the Mg-Al-Sn compound Mg2AlSn (I4/mmm, No. 139) was studied in optB86b-vdW, where its volume equals 21.3 Å³ per atom.

the hafnium gallium tin nitride Hf4GaSnN2 (P-6m2, No. 187) was studied in GGA-PBEsol (remark: without LO-TO splitting), where its top optical phonon equals 539 cm⁻¹.

Within HSE, the Sc-Pd-Cu-Ga compound ScPd4CuGa2 (P4/mmm, No. 123) is found to have a lowest optical phonon at the zone centre (negative if imaginary) of 46.57 cm⁻¹.

the hafnium titanium tin carbide HfTiSn2C4 (P3m1, No. 156) was studied in LDA, where its calculated band gap equals 1.04 eV.

In3Ga2Tl2P7 (R3m) was studied in PET-OMat-S (machine-learned potential), where its volume equals 25.4 Å³ per atom.

Cu7Si (Fm-3m) (+1% uniaxial strain along [110]) was studied in PET-OMAD-S (machine-learned potential), where its energy relative to the unstrained cell equals 0.428 meV/atom and its uniaxial stress, positive in tension equals 1.177 GPa.

Within GGA-PBEsol, the zirconium silicide Zr5Si (R32, No. 155) is found to have a density of states within about 0.2 eV of the Fermi level of 0.998 states/eV per atom.

Within GGA-PBEsol, the Mn-Co-Sn compound Mn2CoSn (F-43m, No. 216) (-2.4% uniaxial strain along [111]) (remark: doubtful) is found to have a density of states within about 0.2 eV of the Fermi level of 1.005 states/eV per atom, a mean Fermi velocity of 1.068 10⁵ m/s, a spin polarisation near the Fermi level of 87.84 %, a largest spin moment on one atom of 2.893 μB, an energy relative to the unstrained cell of 6.068 meV/atom and a uniaxial stress, positive in tension of -6.915 GPa.

Within LAK, the Y-Cu-Tl compound YCuTl5 (P4/mmm, No. 123) (on the lattice of YCuIn5) (remark: doubtful) is found to have a density of states within about 0.2 eV of the Fermi level of 0.455 states/eV per atom.

Within PET-OMAD-S (machine-learned potential), the aluminum rhodium fluoride AlRhF6 (R-3, No. 148) is found to have a shear modulus (Hill average) of 44.79 GPa, a Young's modulus (Hill average) of 104.0 GPa, a highest zone-centre vibration of the computed cell of 649.3 cm⁻¹, an energy of mixing from RhF3 and AlF3 in the R-3c structure of 54.79 meV/atom, a Poisson's ratio (Hill average) of 0.161 and a longitudinal speed of sound in a polycrystal of 4.982 km/s.

the tantalum molybdenum silicide TaMoSi (Fmmm, No. 69) was studied in GGA-PBEsol, where its density of states within about 0.2 eV of the Fermi level equals 0.795 states/eV per atom, its shear modulus (Hill average) equals 114.7 GPa, its Young's modulus (Hill average) equals 296.9 GPa, its Drude plasma energy (mean over directions) equals 4.031 eV, its resistivity times mean free path, ρλ (mean over directions) equals 10.43 10⁻¹⁶ Ω m² and its Poisson's ratio (Hill average) equals 0.294.

Within r2SCAN+rVV10, rhombohedral BaBiO3 (+2.25% biaxial strain in the (11-20) plane) is found to have a volume of 16.7 Å³ per atom. Experiment gives unstrained BaBiO3 (R-3) a volume of 16.58 Å³/atom (diffraction).

zinc-blende MgTe was studied in TM, where its volume equals 33.1 Å³ per atom. Experiment gives MgTe (P63mc) a volume of 33.00 Å³/atom (diffraction).

Within HSE, In4N3Sb (Pmm2, No. 25) (remark: without LO-TO splitting) is found to have a top optical phonon of 567 cm⁻¹.

Within HSE, Na2GeBr2Cl2 (Cmmm, No. 65) (+1% uniaxial strain along [010]) is found to have a calculated smallest direct gap of 3.878 eV.

Within GGA-PBEsol, Ga3BN4 (P-43m, No. 215) is found to have a volume of 9.8 Å³ per atom.

the Mo-Cu-Al compound MoCuAl4 (R-3m, No. 166) was studied in GGA-PBEsol, where its elastic constant C33 equals 173.3 GPa, its elastic constant C44 equals 80.53 GPa, its Drude plasma energy (mean over directions) equals 3.934 eV, its Drude plasma energy (in the basal plane) equals 3.909 eV, its Drude plasma energy (along c) equals 3.984 eV and its resistivity times mean free path, ρλ (mean over directions) equals 15.38 10⁻¹⁶ Ω m².

Within r²SCAN, Cs3AgBr4 (Pm-3m) (remark: doubtful: the cell and its end members may not have kept one structure) is found to have an energy of mixing from AgBr and CsBr in the Fm-3m structure of 174.6 meV/atom.

VB2F8 (C2/m, No. 12) was studied in rVV10, where its energy of formation equals -2.77 eV per atom.

the cadmium tin sulfide CdSn4S5 (I4, No. 79) was studied in r²SCAN, where its energy of formation equals -0.48 eV per atom.

Within HSE, Sr4TiSnO8 (C2/m) is found to have a calculated band gap of 4.90 eV.

CaZn3Au4 (P4/mmm) was studied in GGA-PBEsol, where its density of states within about 0.2 eV of the Fermi level equals 0.304 states/eV per atom.

Ti3BC3 (P4/mmm, No. 123) was studied in HISS (remark: without LO-TO splitting), where its top optical phonon equals 1393 cm⁻¹.

Within r²SCAN, CsScSeTe (R3m, No. 160) (remark: doubtful) is found to have a hole mass (harmonic mean over directions) of 0.413 m_e.